- moissanite-6H (silicon carbide), input structure: variant 2 in space group P63mc: DFT (LDA) energy relative to the P3m1 structure -548.7 meV/atom
- trigonal Mg₂SSe [P3m1]: DFT-r2SCAN volume 24 Å³ per atom
- monoclinic MgZnAl₄O₈ [Cm]: DFT-PBE calculated band gap 3.3 eV
- indium monosulfide (InS), atomically thin sheet, +0.8% in-plane uniaxial strain perpendicular to the shortest lattice vector: DFT-HSE06 calculated band gap 2.5 eV
- monoclinic SnSi₂O₆ [C2], -1.5% (001) biaxial strain: rigid-ion Morse (force field) energy relative to the unstrained cell 1.272 meV/atom, mean in-plane stress, positive in tension -0.911 GPa
- hexagonal tin monoselenide (SnSe) [P6₃/mmc]: DFT (LDA) volume 26 Å³ per atom [measured: SnSe (Fm-3m): volume 27.27 Å³/atom (diffraction)]
- orthorhombic SrCaTi₂O₆ [Amm2]: DFT-PBE energy of formation -3.1 eV per atom
- trigonal barium cadmium tantalate (Ba₃CdTa₂O₉) [P3̄m1], -0.75% (0001) biaxial strain: SevenNet-0 (machine-learned potential) energy relative to the unstrained cell 1.203 meV/atom, mean in-plane stress, positive in tension -1.722 GPa
- trigonal ZrTaNb₄N₆ [P3m1]: DFT-PBE lattice constant a 3.150 Å, lattice constant c 15.35 Å, density 9.162 g/cm³, mean distance to the nearest neighbour 2.211 Å, shortest distance from Zr to its first shell of neighbours 2.265 Å, longest distance from Zr to its first shell of neighbours 2.291 Å
- orthorhombic Sc₂TaNbAg₄ [Pmm2]: DFT-PBEsol density of states within about 0.2 eV of the Fermi level 1.140 states/eV per atom
- monoclinic HgMnTe₂ [Cm]: DFT-r2SCAN energy of formation -0.4 eV per atom
- hexagonal Sc₂GaN₃ [P6₃/mmc]: DFT-PBE energy of formation -1.2 eV per atom
- triclinic Hf₃ZrSe₈ [P1̄]: rev-vdW-DF2 hole mass (harmonic mean over directions) 0.290 m_e
- Sb [R-3m]: PBE+D3(BJ) (remark: doubtful) density of states within about 0.4 eV of the Fermi level 0.465 states/eV per atom, energy relative to the R-3m structure -9.18 meV/atom
- cubic strontium hydride fluoride (SrHF) [F4̄3m], +1.5% (001) biaxial strain: DFT-PBE energy relative to the unstrained cell 2.357 meV/atom, mean in-plane stress, positive in tension 1.463 GPa
- Ti3NbN4 [Pm-3m]: WC Poisson's ratio (Hill average) 0.227, longitudinal speed of sound in a polycrystal 9.597 km/s, transverse speed of sound in a polycrystal 5.701 km/s, elastic Debye temperature 879.4 K
- hexagonal ZnTlGe [P6₃mc]: DFT-r2SCAN density of states within about 0.2 eV of the Fermi level 0.385 states/eV per atom
- hexagonal C2S (Ca₂SiO₄) [P6₃mc]: DFT-PBEsol energy relative to the Pnma structure 235.4 meV/atom
- rhombohedral Ga₂AsSb [R3m], +4.5% strain applied along the [0001] axis: DFT-r2SCAN lattice constant a 4.148 Å, lattice constant c 42.79 Å, density 5.253 g/cm³, mean distance to the nearest neighbour 2.559 Å, shortest distance from Sb to its first shell of neighbours 2.611 Å, longest distance from Sb to its first shell of neighbours 2.743 Å
- monoclinic InGa₂AlP₄ [Pm]: DFT-PBE shortest distance from Ga to its first shell of neighbours 2.351 Å, longest distance from Ga to its first shell of neighbours 2.422 Å
- tetragonal Co₂Pd₃Si₁₀ [I4/mmm], -1.6% (001) biaxial strain: DFT-PBEsol volume 14 Å³ per atom
- orthorhombic ThOs₂B₂ [Fddd], +1% (010) biaxial strain: SevenNet-l3i5 (machine-learned potential) volume 15 Å³ per atom
- In2GaAlSe6, sheet: DFT-HSE06 calculated smallest direct gap 1.987 eV
- orthorhombic VWO₅ [Pmn2₁], under 6 GPa: TPSS net moment 0.1 μB per atom